When RhPt8 in I4/mmm (ε_[001] = +1.5%, uniaxial) is calculated with PBEsol+DMFT, the largest paramagnetic-state d-shell local moment at long times is 0.322 μ_B, the largest unscreened (instantaneous) d-shell local moment is 1.310 μ_B and the quasiparticle mass enhancement 1/Z is 1.065.
We ran HSE06 on La3Ni2N3P2 in I4/mmm and found that its E_form is -1.3 eV atom⁻¹.
We ran EAM (force field) on Ni3CuAl2 in P3m1 (remark: doubtful: it relaxed to a cell whose proportions differ from the given one's by over 8%) and found that its bulk modulus is 65 GPa.
When cadmium indate in R3m is calculated with r2SCAN+D3(BJ), the E_form is -1.7 eV atom⁻¹.
We ran r²SCAN on BaCu3O4 in Cmmm (-0.75% uniaxial strain along [100]) (remark: doubtful: the cells may be in different spin or electronic states, so their differences needn't come from the stated change) and found that its average volume per atom is 15 Å3/atom. In the lab, unstrained BaCu3O4 (Cmmm) shows a volume of 14.80 Å³/atom (diffraction).
We ran GGA-PBEsol on SrCaY4O8 in F-43m (-0.8% (001) biaxial strain) and found that its electron effective mass m* is 0.45 m_0.
We ran mBJ on cubic perovskite thallium manganese fluoride (ε_[001] = -2%, uniaxial) and found that its largest on-site spin moment is 4.599 μ_B. In experiments on unstrained TlMnF3 (cubic perovskite, Pm-3m), the ordered moment is 4.9 μB (for Mn, 4.2 K, neutron diffraction).
When C8H6N2O2Te4 in P-1 is calculated with r2SCAN+D3(BJ), the density is 3.496 g/cm^3, the average nearest-neighbour interatomic distance is 1.365 Å, the lattice parameter a is 4.239 Å, the unit-cell edge length b is 6.834 Å, the c lattice constant is 11.50 Å and the average first-shell bond length around the Te site is 2.059 Å.